DFT results

When a sheet of HfZrS2Te2 is calculated with PBEsol, the work function is 5.11 eV.
We ran PBEsol on the (11-20) surface of Ni2SbTe2 in P63/mmc (5.8 Å film) and found that its work function is 4.82 eV.
When the (112̄0) facet of NbVN₂ in P3m1 (7.7 Å thick film) is calculated with PBE, the work function is 3.67 eV.
When the (110) surface of InLiO in P4/mmm (4.1 Å film) is calculated with PBE, the work function is 3.74 eV.
When the (112̄0) facet of GaVC₂ in P3m1 (6.7 Å thick film) is calculated with PBEsol, the work function is 4.24 eV.
We ran PBE on a slab cut parallel to the (0001) plane of TaGe₂ (~11 Å thick, outermost Ge replaced by Si) and found that its work function is 4.31 eV.
When the (110) surface of zinc-blende FeN in F-43m (9.0 Å film) is calculated with PBE, the work function is 5.03 eV.
When As on the Se site (10-fold site) in a sheet of PdTa₂S₄Se₂ (with 25% arsenic) is calculated with PBEsol (remark: doubtful), the work function is 5.13 eV.
When the (112̄0) facet of ZrVWC₂ in R3m (7.7 Å thick film) is calculated with r2SCAN, the work function is 3.47 eV.
When the (001) facet of OsSbS in P2₁/c (11.6 Å thick film) is calculated with PBE, the work function is 4.57 eV.
When the (110) surface of Li in Im-3m (4.9 Å film) is calculated with PBE, the work function is 3.38 eV. When Li (bcc, Im-3m) is measured, the work function is 2.9 eV (polycrystal, field emission).
We ran LDA on the (010) facet of La₂HgPbSi₂ in Imm2 (6.8 Å thick film) and found that its work function is 3.39 eV.
When the (111) facet of Mn₃Ge in Pm3̄m (4.1 Å thick film) is calculated with PBEsol, the work function is 4.83 eV.
We ran PBE on the (0001) surface of Ag3Cd in P63/mmc (4.8 Å film) and found that its work function is 4.40 eV.
We ran PBEsol on the (100) facet of CoNiCu₂ in I4̄m2 (7.1 Å thick film) and found that its work function is 4.82 eV.
We ran PBE+SOC on a slab cut parallel to the (110) plane of ScRu (~9 Å thick, outermost Sc replaced by Ti) and found that its work function is 4.37 eV.
We ran r2SCAN+D3(BJ) on a 2D slab of PdTaNbS₆ in Cm (2L) and found that its work function is 5.68 eV.
When the (100) facet of TaNbAsP in Imm2 (10.0 Å thick film) is calculated with PBE, the work function is 4.66 eV.
When the (100) facet of Co₂ZrSi₂ in I4/mmm (7.4 Å thick film) is calculated with LDA, the work function is 4.75 eV.
We ran PBE on a slab cut parallel to the (0001) plane of Zr (with a thickness of about 13 Å) and found that its work function is 4.41 eV.
When a slab cut parallel to the (100) plane of BaAl₄ (with a thickness of about 9 Å) is calculated with revPBE, the work function is 3.39 eV.
When the (100) surface of Fe4Ni in C2/m (5.7 Å film) is calculated with PBEsol, the work function is 4.22 eV.
When the (110) facet of B2 RuAl in Pm3̄m (8.4 Å thick film) is calculated with PBEsol, the work function is 4.79 eV.
We ran r2SCAN on the (111) facet of δ-TiH₂ (17.9 Å thick film) and found that its work function is 4.07 eV.
We ran r2SCAN+rVV10 on a 2D slab of FeNbSe₄ in Cm (3L) (remark: doubtful) and found that its work function is 5.04 eV.
When the (112̄0) facet of WC-type MoP (8.1 Å thick film) is calculated with LDA, the work function is 4.61 eV.
We ran LDA on a 2D slab of NbSTe in R3m (3L) (remark: doubtful) and found that its work function is 5.44 eV.
When the (100) surface of NaFeAs in P4/nmm (9.7 Å film) is calculated with PBE (remark: doubtful), the work function is 3.41 eV. In the lab, NaFeAs (P4/nmm) shows a work function of 2.45 eV (on the (001) face, by laser photoemission, on a cleaved crystal).
We ran r2SCAN on the (112̄0) facet of LaNiSnH₂ in P6₃/mmc (6.7 Å thick film) and found that its work function is 3.80 eV.
We ran PBEsol on the (0001) surface of TaGeSi in P3212 (8.9 Å film) and found that its work function is 4.35 eV.
We ran r2SCAN on the (112̄0) facet of Tl₂VCS in P6̄m2 (6.9 Å thick film) and found that its work function is 3.39 eV.
We ran LDA on a sheet of GeBi2Se4 in R3m (1 layer) (remark: doubtful) and found that its work function is 5.01 eV.